{"compound": "Sr2FeWO6", "space_group": "Fm-3m", "system": "spins ferromagnetic", "method": "PBEsol", "remark": "doubtful", "cell parameter a [angstrom]": 7.775}
{"compound": "lithium pertechnetate (LiTcO4)", "space_group": "Cmcm", "method": "r2SCAN", "calculated Eg^dir [eV]": 3.452}
{"compound": "Cu3Au-type Pt3In", "system": "uniaxial strain ∥ [110]: +1.6%", "method": "MS2", "volume per atom [Å³/atom]": 16, "experimental value": "unstrained Pt3In (Pm-3m): volume = 15.86 Å³/atom (diffraction)"}
{"compound": "Sr-Au-Zn compound Sr4AuZn3", "space_group": "Pmm2", "method": "vdW-DF2", "formation energy per atom [eV/atom]": -0.5}
{"compound": "ZrSeTe", "space_group": "P21/m", "method": "rev-vdW-DF2", "electronic DOS in a window of about ±0.2 eV centered on the Fermi energy [states/eV per atom]": 0.205}
{"compound": "Hf3GeO8", "space_group": "I-42m", "system": "on the lattice of Hf3SiO8", "method": "HISS+SOC", "bulk modulus B0 [GPa]": 266}
{"compound": "strontium osmium fluoride SrOsF6", "space_group": "R-3m", "method": "SevenNet-0 (machine-learned potential)", "volume per atom [Å³/atom]": 14}
{"compound": "rubidium scandium telluride RbScTe2", "space_group": "R-3m", "method": "PBEsol", "cell parameter a [angstrom]": 4.257, "unit-cell parameter c [angstrom]": 25.06, "crystallographic density Dx [g/cc]": 4.884, "average nearest-neighbor distance ⟨dNN⟩ [angstrom]": 3.089}
{"compound": "Y2CoPt", "space_group": "P4/mmm", "system": "on the lattice of Y2CoNi", "method": "PBEsol", "elastic tensor component C12 [GPa]": 88.92, "elastic tensor component C13 [GPa]": 106.4, "elastic tensor component C33 [GPa]": 192.4, "elastic tensor component C44 [GPa]": 46.90, "max. atomic spin moment ms [Bohr magnetons]": 0.555, "Poisson's ratio (Voigt–Reuss–Hill average)": 0.340}
{"compound": "Sn3GeTe4", "space_group": "P2/c", "system": "uniaxial strain ∥ [001]: -3%", "method": "PBEsol", "volume per atom [Å³/atom]": 29}
{"compound": "Y4GeBiSe2", "space_group": "Imma", "system": "-2% biaxial strain in the (001) plane", "method": "r2SCAN", "volume per atom [Å³/atom]": 26}
{"compound": "Rh8Al5Ga3", "space_group": "R3", "method": "HSE06", "remark": "doubtful: it includes the strain energy of another functional's geometry", "total energy minus that of the P1 configuration in which 58% of pairs are unlike [meV atom⁻¹]": -0.862}